LDA+U predicts that VSnN2F2 (space group No. 6) has a maximum local spin moment of 1.058 Bohr magnetons. DFT-PBEsol gives ZnCd3S3Se (space group No. 160) an elastic constant C13 of 44.47 GPa, an elastic constant C33 of 102.1 GPa, an elastic constant C44 of 17.12 GPa, a VRH Poisson's ratio of 0.357, a longitudinal acoustic velocity (polycrystalline average) of 4.233 km s⁻¹ and a shear sound speed (polycrystalline) of 1.995 km s⁻¹. DFT-PBE predicts that a sheet of W2ZrS3Se3 has a mean NN distance of 2.497 angstrom, a vertical height h between the lowest and highest atoms of 3.441 angstrom, an a of 3.368 angstrom, a b-axis length of 17.59 angstrom and a ⟨dNN⟩ (Zr site, 6-fold coordination) of 2.581 angstrom. DFT-PBE predicts that Al2S3 (space group No. 167) (under biaxial strain of +3% in the (0001) plane, other dimensions fixed) (remark: without LO-TO splitting) has a highest-frequency Γ mode without LO–TO splitting of 370 1/cm. DFT-PBE gives TiWSi2 (space group No. 187) a ΔEf of -0.28 eV/atom. WC gives Hg3Sn (space group C2/m) (on the lattice of In3Sn) (remark: doubtful) a density of states at the Fermi level of 0.312 states/eV per atom and an average band velocity magnitude at EF of 9.862 10⁵ m/s. GLLB-SC predicts that PtHfS4 (space group No. 10) has a CBM effective mass of 0.41 m0. PET-OMat-S (machine-learned potential) gives Ga3InO6 (space group No. 8) (+2.4% uniaxial deformation along [001]) a volume per atom of 12.0 Å³/atom. GFN1-xTB (tight binding) gives zinc-blende BN ((001) plane strained biaxially by -1%) (remark: without LO-TO splitting) a highest-frequency Γ mode without LO–TO splitting of 1026 1/cm. Experiment gives unstrained BN (F-43m) a highest zone-centre phonon of 1054 cm⁻¹. vdW-DF-cx gives SnGeO3 (space group No. 12) (under biaxial strain of +1.5% in the (001) plane, other dimensions fixed) a CBM effective mass of 0.48 m0. PET-MAD-S 1.6 (machine-learned potential) predicts that AlGaAs2 (space group No. 46) has a ΔE vs. R3m order of 0.277 meV per atom. CHGNet 0.3.0 (machine-learned potential) predicts that Zn2SeTe (space group R3m) has a volume per atom of 26.6 Å³/atom. HSE06@PBE predicts that GeSi3O8 (space group Immm) (+0.75% biaxial strain in the (001) plane) has a computed smallest direct gap of 5.702 eV. PET-MAD-S 1.6 (machine-learned potential) predicts that Cu7MgS6Se2 (space group No. 156) has a volume per atom of 18.5 Å³/atom. DFT-PBE gives a 2D form of TiNbS4 a net magnetic moment μ of 0.17 μ_B/atom. WC predicts that GeSb2Te4 (space group No. 166) ((0001) plane strained biaxially by -0.5%) has a volume per atom of 29.5 Å³/atom. DFT (LDA) predicts that CuLi2O2 (space group No. 15) (-1% uniaxial deformation along [100]) (remark: doubtful) has a mean transverse strain ε_trans of 0.242 %. DFT-PBE predicts that NbCrN2 (space group P-6m2) (on the lattice of NbVN2) has a net magnetic moment μ of 0.20 μ_B/atom. DFT-PBE gives TiPbO3 (space group No. 221) (at the lattice parameters of PbZrO3) (remark: doubtful) a directionally averaged hole effective mass (harmonic mean) of 1.792 m0. DFT-r2SCAN predicts that ZnCd3Se4 (space group No. 6) (+2.4% [100] uniaxial strain, lateral dimensions fixed) has a computed bandgap energy of 1.03 eV. DFT (LDA) gives NaCl-type InTe a DOS near EF (about ±0.2 eV) of 0.426 states/eV per atom and an average band velocity magnitude at EF of 10.83 10⁵ m/s. PET-OMat-S (machine-learned potential) gives Co (space group No. 225) (Fmmm symmetry prior to relaxation) an E − E_bcc of -84.61 meV per atom. DFT-PBE gives ZrTiSiGe (space group Pmm2) (remark: doubtful: it includes the strain energy of another functional's geometry) a ΔEf of -0.50 eV/atom. DFT-PBEsol predicts that Ti2NbHfO8 (space group No. 8) ((001) plane strained biaxially by +1.5%) has a longest O–X distance (X = first-shell neighbor) of 2.265 angstrom and an ε⊥ (normal to the (001) plane) of -1.008 %.